{"compound": "cesium hexafluoroosmate(V)", "space_group": "R-3, #148", "method": "MS0", "average volume per atom [Å³/atom]": 18}
{"compound": "scandium hafnium titanium nitride ScHfTi2N4", "space_group": "P2/m, #10", "method": "r²SCAN", "heat of formation [eV/atom]": -2.0}
{"compound": "AgLi3Ge2O6", "space_group": "P2_1, #4", "method": "PBEsol+D3(BJ)", "remark": "doubtful: it includes the strain energy of another functional's geometry", "enthalpy of mixing ΔH_mix from the P212121 end members Ag2GeO3 and Li2GeO3 [meV per atom]": 8.576}
{"compound": "zinc scandium oxide Zn2Sc6O", "space_group": "Fm-3m, #225", "method": "GGA-PBEsol", "lowest optical phonon frequency at Γ (imaginary shown as negative) [cm^-1]": -65.47}
{"compound": "IrAsSe", "space_group": "P2_13, #198", "method": "GGA-PBEsol", "highest zone-center phonon frequency of the computed cell [cm^-1]": 277.5}
{"compound": "Ga3BP4", "space_group": "R3m", "system": "-2% uniaxial strain along [0001]", "method": "DD-r2SCANH", "calculated lowest direct bandgap [eV]": 1.508}
{"compound": "tin selenide", "space_group": "P3m1, #156", "system": "biaxially strained by +1.2% in the (0001) plane", "method": "rVV10", "remark": "doubtful: it relaxed to a cell whose proportions differ from the given one's by over 8%", "average volume per atom [Å³/atom]": 32, "measured": "unstrained SnSe (Fm-3m): volume = 27.27 Å³/atom (diffraction)"}
{"compound": "Al3CuPdNiZr3", "space_group": "P-6, #174", "method": "GGA-PBEsol", "room-temperature resistivity [μΩ-cm]": 66}
{"compound": "wurtzite CdTe", "space_group": "P63mc", "method": "r²SCAN", "calculated lowest direct bandgap [eV]": 1.201, "measured": "CdTe (P63mc): band gap = 1.47 eV (film, UV-Vis absorption)"}
{"compound": "niobium", "space_group": "Fddd, #70", "system": "biaxially strained by +1.5% in the (010) plane", "method": "EAM (force field)", "remark": "without LO-TO splitting", "highest Γ-point phonon frequency [cm^-1]": 182}
{"compound": "Rb4HClBr2", "space_group": "P2/m", "system": "-3% uniaxial strain along [001]", "method": "r²SCAN", "remark": "without LO-TO splitting", "highest Γ-point phonon frequency [cm^-1]": 468}
{"compound": "Ag3Co4Si4", "space_group": "I-43m", "method": "WC", "calculated electronic band gap [eV]": 0.0}